Computed values

* HfZrO4 (P21/m), (010) surface, 7.2 Å film: PBE0@PBE theoretical band gap 6.19 eV
* BaS2 (C2/c), (010) surface, 9.6 Å film: PBE+D4 theoretical band gap 1.69 eV; vs expt.: BaS2 (C2/c): band gap 2.72 eV (nanostructure, diffuse reflectance)
* NiAs-type SnIr(10-10) (P63/mmc), 3.5 Å thick: GGA-PBEsol theoretical band gap 0.00 eV
* Sn2GeSi2CN8 (Pm): PBE0@PBE theoretical band gap 2.97 eV
* Cs5RbCl6 (P-3m1), (10-10) surface, 8.4 Å film: GGA-PBEsol theoretical band gap 3.51 eV
* hexagonal Na3Sb(10-10), 9.2 Å thick: GGA-PBEsol theoretical band gap 0.00 eV; vs expt.: bulk Na3Sb (α, P63/mmc): band gap 1.1 eV
* ZnMgSi2O6 (R3): GW (G₀W₀@PBE) theoretical band gap 6.32 eV
* CdHgBe2S4 (P3m1): LDA theoretical band gap 0.64 eV
* Ti2ZrHfSr4O12 (I4/mmm): GGA-PBE theoretical band gap 2.39 eV
* face-centered cubic Rh(111), 11.1 Å thick: WC theoretical band gap 0.00 eV; vs expt.: bulk Rh (Fm-3m): band gap 0 eV (a metal, no gap)
* Cr2Si2TeS5, sheet: HSE (remark: not the ground state) theoretical band gap 1.78 eV
* argutite (GeO2), (100) surface plane, 6.7 Å thick: HSE theoretical band gap 3.73 eV; vs expt.: bulk GeO2 (rutile, P42/mnm): band gap 4.68 eV
* InTlAg2I4 (I422): HSEsol theoretical band gap 1.26 eV
* InSc2Y2N5(100) (C2/m), 4.8 Å thick: HSE theoretical band gap 0.00 eV
* PtNiSi (F-43m), (110) surface, 5.8 Å film: LDA theoretical band gap 0.00 eV; vs expt.: bulk PtNiSi (P-62m): band gap 0 eV (metallic, no gap)
* Ti4S4TeSe3, 2D form: LDA (remark: doubtful: the gap is so narrow that the bands may be crossed or inverted) theoretical band gap 0.04 eV
* B1 AlN(110), 22.9 Å thick: GGA-PBEsol theoretical band gap 1.25 eV; vs expt.: bulk AlN (adamantine, P63mc): band gap 6.2 eV (300 K)
* Ba2Se3S (Pc): r²SCAN theoretical band gap 1.25 eV
* AlLiO2(001) (P41212), 14.1 Å thick: revTPSS theoretical band gap 4.06 eV
* alpha-MoTe2, 2D form, 1-layer: HSE06@PBE theoretical band gap 1.51 eV; vs expt.: MoTe2 (P63/mmc): optical gap 1.07 eV (film, 2 layers, room-temperature photoluminescence)
* ZrTi2CN2(110) (I4mm), 6.6 Å thick: r²SCAN theoretical band gap 0.00 eV
* GaBP2(11-20) (P3m1), 3.5 Å thick: LDA theoretical band gap 1.19 eV
* W2MoS6 (Cm), sheet, 1 layer: GGA-PBEsol theoretical band gap 1.88 eV
* Eu2Cl3F (Pn-3m): GGA-PBEsol theoretical band gap 0.51 eV
* CdGeBr4Cl2, sheet: optB88-vdW theoretical band gap 1.77 eV
* NiFeB2(010) (Amm2), 5.6 Å thick: LDA theoretical band gap 0.00 eV
* Al2SeS (R3m), 2D form, number of layers: 2: PBE+D3(BJ) theoretical band gap 1.70 eV
* Al5P2As3 (I-4m2), (100) surface, 5.9 Å film: r2SCAN+D4 theoretical band gap 0.64 eV
* Hg2SeTe (P3m1), (11-20) surface, 9.1 Å film: LDA theoretical band gap 0.74 eV
* zinc-blende ZnSe(110), 4.1 Å thick: HSE theoretical band gap 3.42 eV; vs expt.: bulk ZnSe (F-43m): band gap 2.58 eV (298 K)
* SnHf2GeO8 (I-4m2): HSE06@PBE theoretical band gap 4.79 eV
* SnSe2 (I-42d), (110) surface, 22.3 Å film: HSE06@PBE theoretical band gap 1.96 eV; vs expt.: bulk SnSe2 (P-3m1): band gap 1.03 eV